Simulation summary

Calculations on scandium gold selenide (ScAuSe2) (space group R-3m) with vdW-DF2 yield a volume of 28.9 Å³/atom. Calculations on wakefieldite (YVO4) with PBEsol yield an elastic constant C44 of 45.88 GPa, a highest zone-centre vibration of the computed cell of 899.5 cm⁻¹, a Poisson's ratio (Hill average) of 0.337, a longitudinal speed of sound in a polycrystal of 6.925 km/s, a transverse speed of sound in a polycrystal of 3.438 km/s and an elastic Debye temperature of 486.6 K. In experiments on it, the C44 is 48.2 GPa (zircon, 300 K, ultrasonic). In experiments on YVO4 (I41/amd), the Poisson's ratio is 0.33 (single crystal, Nd-doped).